orthorhombic KOCN (potassium isocyanate) in Pnma by DFT-r2SCAN => atomic volume 19.6 Å^3/atom
cubic Zr4CN3 in Pm-3m by DFT-r2SCAN => atomic volume 12.3 Å^3/atom
orthorhombic CsPbF3 (caesium lead fluoride) in Amm2 by r2SCAN+rVV10 => atomic volume 21.8 Å^3/atom; vs experiment: CsPbF3 (Pm-3m): volume = 21.77 Å³/atom (diffraction)
monoclinic InK3SiS4 in P2_1 by DFT-r2SCAN => atomic volume 28.9 Å^3/atom
Li2MoO4 in I-4 by DFT-r2SCAN => atomic volume 13.3 Å^3/atom; vs experiment: Li2MoO4 (R-3): volume = 13.49 Å³/atom (150 K, diffraction)
orthorhombic SbSeCl in Pnma by optB86b-vdW => atomic volume 27.2 Å^3/atom
rhombohedral Al2Cu4Pt in R-3m by DFT-r2SCAN => atomic volume 12.8 Å^3/atom
tetragonal Al8Ca3Li in P-4m2 by DFT-r2SCAN => atomic volume 20.6 Å^3/atom
BaUO2F4 in P-1 by DFT-r2SCAN => atomic volume 15.4 Å^3/atom
hexagonal CdKSb in P6_3/mmc by r2SCAN+rVV10 => atomic volume 33.5 Å^3/atom
trigonal Zn4Li5 in P-3m1 by DFT-r2SCAN => atomic volume 14.5 Å^3/atom
rhombohedral Li2NaSb in R3m by DFT-r2SCAN => atomic volume 20.4 Å^3/atom